HSE06 run on rhombohedral yttrium oxide [R-3c] finished: calculated minimum direct band gap = 6.222 eV [experiment: Y2O3 (cubic bixbyite, Ia-3): optical gap 5.71 eV (powder, diffuse reflectance)]
rSCAN run on monoclinic Ir1 Ni2 Pd1 Si4 [Pm] (remark: doubtful: it includes the strain energy of another functional's geometry) finished: heat of formation = -0.54 eV per atom
PBEsol run on Mo1 S1 Se1, sheet (remark: doubtful) finished: ionisation energy = 5.45 eV
GW (G₀W₀@PBE) run on rhombohedral ordered Ga0.5Al0.5N [R3m] finished: calculated band gap Eg = 3.86 eV
PBEsol run on trigonal Cd1 Mg1 Te3 Zn1 [P3m1] finished: calculated density = 6.407 g/cm3, average distance from each atom to its closest neighbor = 2.909 angstrom, lattice parameter a = 4.132 angstrom, c lattice constant = 10.25 angstrom, ⟨d⟩ from the Te site to its 6 NNs = 2.935 angstrom
HSE06 run on silver bromide, sheet finished: ionisation energy = 7.19 eV
PBEsol+D3(BJ) run on orthorhombic B1 C2 N1 [P2221] finished: one-third of the trace of the high-frequency dielectric tensor = 5.682
PBEsol run on rhombohedral ordered HgS0.6Se0.4 [R3m], +2% (0001) biaxial strain finished: (0001) out-of-plane strain = -1.774 %
WC run on rhombohedral LaFeO3 [R-3c] finished: magnetization M = 0.00 μ_B/atom [experiment: LaFeO3 (orthorhombic perovskite, Pnma): saturation moment per atom 0.0088 μB (single crystal, in a saturating field, weak ferromagnetic moment of canted antiferromagnet)]
LDA run on tetragonal Br1 Cs1 I2 Pb1 [P4/mmm] finished: heat of formation = -1.34 eV per atom
PBE run on monoclinic Al2 In3 N6 Sc1 [Cm], at the lattice parameters of In3GaAl2N6 finished: calculated minimum direct band gap = 1.275 eV
PBEsol run on orthorhombic aluminum tantalate [Cmc21] (remark: doubtful) finished: CBM effective mass = 2.17 mₑ
PET-OMat-S (machine-learned potential) run on orthorhombic Hf1 O6 Pb2 Ti1 [Pmm2], -3% (001) biaxial strain finished: mean atomic volume = 14.3 A^3/atom
PBEsol run on tetragonal Ag4 Cl3 F1 [P4/mmm], +1% (110) biaxial strain finished: orientationally averaged effective hole mass (harmonic average) = 0.659 mₑ, strain-induced change in total energy = 0.656 meV/atom, direction-averaged in-plane stress σip (positive for tension) = 0.640 GPa
PBE+D3(BJ) run on trigonal ordered Zr0.5Ti0.5S2 [P-3m1], +3% (0001) biaxial strain finished: strain-induced change in total energy = 16.15 meV/atom, direction-averaged in-plane stress σip (positive for tension) = 4.461 GPa
WC run on FeCo2Ni4Au [Pmm2] finished: magnetization M = 1.03 μ_B/atom
SevenNet-0 (machine-learned potential) run on BaYbMg4Bi4 [C2/m] finished: compression modulus = 29 GPa
WC run on murashkoite (iron monophosphide), (010) biaxial strain, ε∥ = +3%, ε⊥ = 0 finished: largest atomic spin magnetic moment = 0.653 μ_B [experiment: unstrained FeP (Pnma): ordered moment 0.37 μB (for Fe, 4.2 K, Fe II site)]
PBE run on ε-zirconium dihydride [I4/mmm] finished: heat of formation = -0.59 eV per atom [experiment: formation enthalpy -169 kJ/mol (single crystal, 298 K)]
B3LYP run on tetragonal ordered Cd0.2Mg0.8O [I-4m2], (001) biaxial strain, ε∥ = -2.4%, ε⊥ = 0 finished: calculated minimum direct band gap = 3.885 eV
PW91 run on monoclinic B1 N2 Sc1 [Cm] finished: calculated minimum direct band gap = 0.775 eV
HSE06 run on trigonal ordered AlSe0.75S0.25 [P3m1] finished: calculated minimum direct band gap = 3.134 eV
PET-OMat-S (machine-learned potential) run on monoclinic Ge1 Pd1 Pt1 Si1 [P21/m] finished: polycrystalline shear modulus in the Voigt-Reuss-Hill approximation = 49.00 GPa, Hill-averaged Young's modulus = 131.5 GPa
PET-OMAD-S (machine-learned potential) run on orthorhombic Mg4 S1 Se2 Te1 [Amm2] finished: wavenumber of the lowest-lying optical phonon at the Brillouin zone centre (negative if imaginary) = 35.55 1/cm